RbNaCrO3 [Cmcm, no. 63]; PBE+U; volume per atom 15.1 Å³/atom
RuCo3GeSi3 [R3, no. 146]; PET-OMat-S (machine-learned potential); volume per atom 11.9 Å³/atom
ordered Ga0.625Al0.375N [Cm, no. 8], Cm configuration, 58% heteroatomic pairs; PET-MAD-S 1.6 (machine-learned potential); volume per atom 11.0 Å³/atom
MnCoSb2As2 [Pm, no. 6], at a pressure of 12 GPa; PET-OMat-S (machine-learned potential); volume per atom 16.6 Å³/atom
tetragonal BaO2 [I4/mmm, no. 139]; DFT-PBE; volume per atom 17.2 Å³/atom; vs lab value: volume = 16.52 Å³/atom (diffraction)
ordered Al0.5Ga0.5As [P-4m2, no. 115]; DFT-PBE; volume per atom 23.8 Å³/atom
ordered Ta0.5Nb0.5N [Cm, no. 8], (010) biaxial strain, ε = -1%; PET-OMat-S (machine-learned potential); volume per atom 13.1 Å³/atom
ordered Sn0.25Ge0.125Si0.625 [Pm, no. 6], (100) biaxial strain, ε = +4.5%; GFN1-xTB (tight binding); volume per atom 25.7 Å³/atom